At the r2SCAN+U level, monoclinic Mo9O26 [P2/c] (remark: the magnetic order is undecided) shows a largest atomic moment of 0.20 μB, a magnetisation of 0.00 T and a lead of parallel spins over the best other order of 0.0 meV per magnetic atom.
According to r2SCAN+rVV10, monoclinic Ce4OsGa [C2/c] (remark: the magnetic order is undecided) has a largest atomic moment of 0.45 μB, a magnetisation of 0.13 T, a size of the spin polarisation at Fermi level of 24 % and a lead of parallel spins over the best other order of 1 meV per magnetic atom.
At the DFT (r2SCAN) level, tetragonal Al2RuO6 [P42/mnm] shows a largest atomic moment of 1.14 μB, a magnetisation of 0.27 T, a size of the spin polarisation at Fermi level of 99 % and a lead of parallel spins over the best other order of 23 meV per magnetic atom.
According to DFT (r2SCAN), monoclinic Y6BiSe3 [P21/m] has a largest atomic moment of 0.17 μB, a magnetisation of 0.00 T, a size of the spin polarisation at Fermi level of 0.00 % and a lead of parallel spins over the best other order of -6 meV per magnetic atom.
At the r2SCAN+U+rVV10 level, rhombohedral Mo2O3 (dimolybdenum trioxide) [R-3c] shows a largest atomic moment of 1.68 μB, a magnetisation of 0.00 T and a lead of parallel spins over the best other order of -210 meV per magnetic atom.
At the r2SCAN+U level, iron orthovanadate-II shows a largest atomic moment of 3.99 μB, a magnetisation of 0.00 T and a lead of parallel spins over the best other order of -23 meV per magnetic atom. In experiments on FeVO4 (P-1), the ordered moment is 4.51 μB (for Fe, the largest of three sites, along the ellipse's major axis, at 2 K, by neutron diffraction).
At the DFT (r2SCAN) level, monoclinic AlMoO3 [P21/m] shows a largest atomic moment of 0.51 μB, a magnetisation of 0.00 T and a lead of parallel spins over the best other order of -57 meV per magnetic atom.
According to DFT (r2SCAN), monoclinic Ni2CrSe4 [Cm] has a largest atomic moment of 2.72 μB, a magnetisation of 0.22 T and a size of the spin polarisation at Fermi level of 37 %.
According to r2SCAN+U+rVV10, Ni-diopside (CaNiSi2O6) has a largest atomic moment of 1.73 μB, a magnetisation of 0.00 T and a lead of parallel spins over the best other order of -2 meV per magnetic atom.
According to DFT (r2SCAN), monoclinic Ba8CoNb7O28 [Cm] (remark: the magnetic order is undecided) has a largest atomic moment of 2.25 μB, a magnetisation of 0.05 T and a lead of parallel spins over the best other order of 0.0 meV per magnetic atom.
According to DFT (r2SCAN), monoclinic AgCd15O8Te8 [C2] (remark: the magnetic order is undecided) has a largest atomic moment of 0.18 μB, a magnetisation of 0.02 T and a lead of parallel spins over the best other order of 0.0 meV per magnetic atom.
According to DFT (r2SCAN), zinc-blende cobaltous oxide has a largest atomic moment of 2.28 μB, a magnetisation of 0.00 T and a lead of parallel spins over the best other order of -140 meV per magnetic atom. Measurements on CoO (NaCl type) find an ordered moment of 3.8 μB (for Co, low temperature, type 2 structure, moment 11.5 deg from [001], neutron diffraction).
According to DFT (r2SCAN), YIrO4 [P21/c] has a largest atomic moment of 0.71 μB, a magnetisation of 0.00 T and a lead of parallel spins over the best other order of -41 meV per magnetic atom.
According to DFT (r2SCAN), monoclinic Pr3RuSi3 [C2/m] (remark: 4f moments left out) has a largest atomic moment of 0.16 μB, a magnetisation of 0.00 T, a size of the spin polarisation at Fermi level of 0.00 % and a lead of parallel spins over the best other order of -4 meV per magnetic atom.
According to DFT (r2SCAN), tetragonal FeBe16Sn7Ge8As32 [P-4] has a largest atomic moment of 3.39 μB, a magnetisation of 0.04 T, a size of the spin polarisation at Fermi level of 86 % and a lead of parallel spins over the best other order of 8 meV per magnetic atom.
At the HSEsol level, Pb7Al16SbTe32 [I422] (remark: the magnetic order is undecided) shows a largest atomic moment of 0.42 μB and a magnetisation of 0.01 T.
At the DFT (r2SCAN) level, MnPt [P4/mmm] shows a largest atomic moment of 4.04 μB, a magnetisation of 0.00 T, a size of the spin polarisation at Fermi level of 0.00 % and a lead of parallel spins over the best other order of -185 meV per magnetic atom. When it is measured, the ordered moment is 4.3 μB (for Mn, neutron diffraction).
At the r2SCAN+rVV10 level, tetragonal FeCuAl [P4/nmm] shows a largest atomic moment of 2.46 μB, a magnetisation of 0.73 T, a size of the spin polarisation at Fermi level of 28 % and a lead of parallel spins over the best other order of 9 meV per magnetic atom.
At the r2SCAN+rVV10 level, orthorhombic Y6Al3O [Cmc21] (remark: the magnetic order is undecided) shows a largest atomic moment of 0.07 μB, a magnetisation of 0.03 T and a size of the spin polarisation at Fermi level of 9 %.
According to DFT (r2SCAN), orthorhombic Mn5FeCo6 [Cmmm] has a largest atomic moment of 3.07 μB, a magnetisation of 2.14 T, a size of the spin polarisation at Fermi level of 84 % and a lead of parallel spins over the best other order of 26 meV per magnetic atom.
According to DFT (r2SCAN), tetragonal MnIr3 [I4/mmm] has a largest atomic moment of 3.52 μB, a magnetisation of 0.00 T, a size of the spin polarisation at Fermi level of 0.00 % and a lead of parallel spins over the best other order of -168 meV per magnetic atom.
According to DFT (r2SCAN), cubic UMn [Fd-3m] has a largest atomic moment of 3.15 μB, a magnetisation of 0.34 T and a size of the spin polarisation at Fermi level of 82 %.
According to DFT (r2SCAN), tetragonal Hf2TcSi2 [P4/mbm] (remark: the magnetic order is undecided) has a largest atomic moment of 0.28 μB, a magnetisation of 0.05 T, a size of the spin polarisation at Fermi level of 35 % and a lead of parallel spins over the best other order of 1.2 meV per magnetic atom.
At the DFT (r2SCAN) level, tetragonal ZrTi3Ge2 [I4mm] shows a largest atomic moment of 0.72 μB, a magnetisation of 0.00 T, a size of the spin polarisation at Fermi level of 0.00 % and a lead of parallel spins over the best other order of -10 meV per magnetic atom.